DFT results

AsGeLa2Ni2 [P-6m2, No. 187], strontium substituting for lanthanum (Sr_{La}), 1 out of 8 by r2SCAN -> length of lattice vector a 4.138 Å, c lattice constant 8.501 Å, mean dopant-site bond length (CN = 12) 3.220 Å, per-atom volume change ΔV/V0 0.448 %
AgO4SrV [P21/m, No. 11], zinc substituting for silver (Zn_{Ag}), 1 out of 4 by r2SCAN (remark: doubtful: it relaxed to a cell whose proportions differ from the given one's by over 8%) -> calculated largest gap near EF 2.358 eV, calculated gap between the highest occupied and lowest unoccupied levels 0.211 eV
Hg2S4SnZn [P-42m, No. 111] by HSE06 -> hole effective mass (harmonic mean over directions) 0.669 m_0, highest Gamma-point phonon wavenumber of the calculated cell 284.1 cm-1
BW [C2/c, No. 15] by r2SCAN -> length of lattice vector a 3.163 Å, b lattice parameter 8.455 Å, c lattice constant 3.095 Å
Pb2Se2SnTe [P3m1, No. 156], neutral antisite selenium on the tellurium sublattice (Se_{Te}), pure-element reservoirs, 24-atom supercell by r2SCAN -> formation enthalpy -0.28 eV
BaBi3Ti [P63/mmc, No. 194], strontium substituting for barium (Sr_{Ba}), 1 out of 6 by SevenNet-l3i5 (machine-learned potential) -> substitutional energy 0.42 eV
AlMgY [P-62m, No. 189], (10-10) facet, 6.3 Å thick layer by PBEsol -> specific surface energy 1.42 J/m^2
Al5CoPd4 [P4/mmm, No. 123], (101) facet, 8.7 Å thick layer by r2SCAN (remark: doubtful) -> specific surface energy 2.02 J/m^2
NiPd3Al4Pb4 [P-43m] by PET-OMat-S (machine-learned potential) -> GH 16.17 GPa, Young's modulus E in the Hill approximation 45.65 GPa, highest Gamma-point phonon wavenumber of the calculated cell 209.1 cm-1, energy relative to the composition-weighted average of NiAlPb and PdAlPb in their F-43m forms -1.055 meV per atom, Hill-averaged Poisson ratio 0.412, longitudinal wave velocity of the polycrystalline aggregate 3.530 km s⁻¹
CoFe2Ni [R3m, No. 160] by HSE06 (remark: doubtful: it includes the strain energy of another functional's geometry) -> E_f -0.01 eV atom⁻¹
Al3As2Ga5P6 [Cm, No. 8], carbon substituting for phosphorus (C_{P}) (site 4 of 6), 1 out of 12 by r2SCAN -> substitutional energy 3.01 eV
Pb5Se8Te2Zn5 [P1, No. 1], arsenic substituting for selenium (As_{Se}) (site 8 of 8), 1 out of 16 by r²SCAN+SOC (remark: doubtful: it includes the strain energy of another functional's geometry) -> substitutional energy 1.78 eV
B1 NSc, calcium substituting for scandium (Ca_{Sc}), 1 out of 27 by r2SCAN -> calculated largest gap near EF 0.419 eV, calculated gap between the highest occupied and lowest unoccupied levels 0.000 eV [experiment: undoped NSc (rock salt, Fm-3m): band gap 1.2 eV (ARPES)]
As2TaW [Amm2, No. 38] by rVV10 (remark: doubtful: it includes the strain energy of another functional's geometry) -> E_f 0.05 eV atom⁻¹
Ba3CaS4 [Cmmm] by HSE06 -> E_f -2.25 eV atom⁻¹
coesite (O2Si) by HSE06 -> calculated bandgap energy 7.72 eV [experiment: O2Si (amorphous, fused silica): band gap 8.7 eV]